Computed values

formula  space group  system  method  remark  result  experiment
ordered Sn0.5Ge0.5O2  P2/c  +1% isotropic strain within the (001) plane  HSE06@PBE  -  computed smallest valence-to-conduction band gap at the same k-point 2.743 eV  -
ordered In0.5Ga0.5AlO3  R32  ordering with R32 symmetry, 100% of pairs unlike  PBEsol+D3(BJ)  doubtful: it includes the strain energy of another functional's geometry  E_form -2.42 eV atom⁻¹  -
ordered MgS0.75Te0.25  Pm  ε_[010] = +1.5%, uniaxial  SCAN  -  orientationally averaged effective hole mass (harmonic average) 0.722 m_e  -
Al5Cu2Ni  Pmm2  with the lattice vectors of NiAg2Al5  PBEsol  -  DOS within ~0.2 eV of E_F 0.384 states/eV per atom  -
Al2C4Mo3Ti3  P-3m1  -  r2SCAN  -  DOS within ~0.4 eV of E_F 0.364 states/eV per atom  -
Fe2Co3Pt  Cmmm  -1% uniaxial strain along [001]  MACE-MPA-0 (machine-learned potential)  -  strain-induced change in total energy 0.336 meV atom⁻¹; tension-positive uniaxial stress -0.883 GPa  -
Ba2O9SnSrZr2  P3m1  -  PBE0@PBE  -  computed smallest valence-to-conduction band gap at the same k-point 6.725 eV  -
ordered WS0.75Se1.25  P3m1  +2% isotropic strain within the (0001) plane  PET-MAD-S 1.6+D3(BJ) (machine-learned potential)  -  strain-induced change in total energy 12.38 meV atom⁻¹; average in-plane normal stress (+ tensile, − compressive) 4.934 GPa  -
ordered Hf0.5Zr0.5O2  P-4m2  ε_[001] = +0.8%, uniaxial  SevenNet-0 (machine-learned potential)  -  strain-induced change in total energy 0.473 meV atom⁻¹; tension-positive uniaxial stress 1.632 GPa  -
Fe4O12V3Y  C2/m  -  PBE+U  -  net magnetization 0.10 μB per atom  -
CNNb2  P4/nmm  ε_[001] = +4.5%, uniaxial  PBE  -  average transverse strain -0.652 %  -
Hf2SSe5Zr  P3m1  ε_[0001] = +1%, uniaxial  r2SCAN+rVV10  -  volume 25.1 Å³/atom  -
ordered In0.5Ga0.5Se  P-6m2  -1.6% isotropic strain within the (0001) plane  HSE06@PBE  -  computed VBM–CBM gap 1.59 eV  -
HfS3SeSn  P3m1  -  PBE+D3(BJ)  -  volume 22.9 Å³/atom  -
GeHf5N8  I-4  -  HSE06  -  computed smallest valence-to-conduction band gap at the same k-point 2.561 eV  -
Cr2N8Ta5W  C2/m  -  PBEsol  -  E_form -0.90 eV atom⁻¹  -
S4Se2Sn3  P-3m1  -1.5% isotropic strain within the (0001) plane  MACE-MPA-0+D3(BJ) (machine-learned potential)  -  volume 23.1 Å³/atom  -
10H-zinc(II) sulfide  -  -1.5% isotropic strain within the (10-10) plane  PBE  -  volume 19.8 Å³/atom  unstrained ZnS (10-layer polytype, P63mc): volume 19.76 Å³/atom (diffraction)
MoO6TaV2  R3  -  LDA  -  maximum site-projected spin moment 1.509 μ_B  -
ordered MoSe0.25S1.75  Cm  -  MACE-MPA-0+D3(BJ) (machine-learned potential)  -  lowest zone-center optical phonon frequency (negative if imaginary) 25.11 cm⁻¹  -
anatase HfO2  I41/amd  -  PBEsol  -  computed VBM–CBM gap 4.47 eV  HfO2 (phase not stated): band gap 5.8 eV (approximate value)
ordered Cd0.75Zn0.25Te  Cm  -  PET-MAD-S 1.6 (machine-learned potential)  -  volume 33.4 Å³/atom  -
ordered Sn0.75Si0.25O2  C2  -  r2SCAN  doubtful: it includes the strain energy of another functional's geometry  E_form -1.96 eV atom⁻¹  -
O2PbZn  P4mm  at 3 gigapascals  PBEsol  -  volume 14.8 Å³/atom  -